Computed values

formula & symmetry & method & remark & bulk modulus [GPa] & measured \\
\hline
Au2Ag6Li3 & C2/m & PET-OMAD-S (machine-learned potential) & - & 85 & - \\
CrZn7Ir & Imm2 & SevenNet-0 (machine-learned potential) & - & 91 & - \\
Ru5NbTi4 & P4/mmm & PBEsol & - & 240 & - \\
Cu4Ag5 & P31m & PBEsol & - & 134 & - \\
AuYCaGe & F-43m & PBEsol & - & 72 & - \\
Mg2SeCl2 & P-3m1 & rev-vdW-DF2 & - & 30 & - \\
ScBa3O & Pm-3m & vdW-DF & - & 31 & - \\
Al2AgNi3 & P4/mmm & r2SCAN & - & 162 & - \\
Sc2ZrCo3 & P4/mmm & PBEsol & - & 130 & - \\
Ag3Bi3ZrS8 & R-3m & MACE-MPA-0 (machine-learned potential) & - & 49 & - \\
ScY2Te2 & P4/mbm & MACE-MPA-0 (machine-learned potential) & - & 66 & - \\
Mg5IrPd4 & P4/mmm & PBEsol & - & 114 & - \\
Fe4Co7Pt3 & P4mm & EAM (force field) & doubtful: it relaxed to a cell whose proportions differ from the given one's by over 8% & 218 & - \\
AlCu3Ca2Ge4 & P-4m2 & MACE-MPA-0 (machine-learned potential) & - & 74 & - \\
In3Se4 & P-43m & PBEsol & - & 25 & - \\
Sn2Rh6Ti3Ge & Immm & PET-OMAD-S (machine-learned potential) & - & 192 & - \\
AlIn2Ga3PAs5 & R3 & PET-OMat-S (machine-learned potential) & - & 58 & - \\
Cu5AgPt4 & P4/mmm & EAM (force field) & - & 166 & - \\
IrCo3Nb4 & Pm & MACE-MPA-0 (machine-learned potential) & - & 194 & - \\
YCuBC & P4/nmm & LDA & - & 160 & - \\
Bi2GaZr3Hf3 & P-62m & HSE06 & - & 114 & - \\
Ca2Cu2AsSb & P-6m2 & MACE-MPA-0 (machine-learned potential) & - & 56 & - \\
ZnAl2SiAs4 & I-42m & r2SCAN & - & 76 & - \\
GaPtZrLi & F-43m & PET-OMAD-S+D3(BJ) (machine-learned potential) & - & 149 & - \\
Ni2RuW & P4/mmm & HSE06 & - & 295 & - \\
Os2TaMg & P4/mmm & r2SCAN & - & 210 & - \\
Zr4Hf2S3 & P-1 & PET-MAD-S 1.6 (machine-learned potential) & - & 130 & - \\
Nb2Pt & P4/nmm & r2SCAN & - & 207 & - \\
Sn2Ir2Ca & P4/nmm & PET-MAD-S 1.6 (machine-learned potential) & - & 118 & - \\
MoB & Pnma & SevenNet-0 (machine-learned potential) & - & 314 & MoB (I41/amd): bulk modulus 311 GPa (powder, angle-dispersive X-ray diffraction in a diamond anvil cell) \\
AlGa4Ir & I4/mcm & PET-OMat-S (machine-learned potential) & - & 100 & - \\
HfZrTiN2 & Cm & PET-MAD-S 1.6 (machine-learned potential) & - & 188 & - \\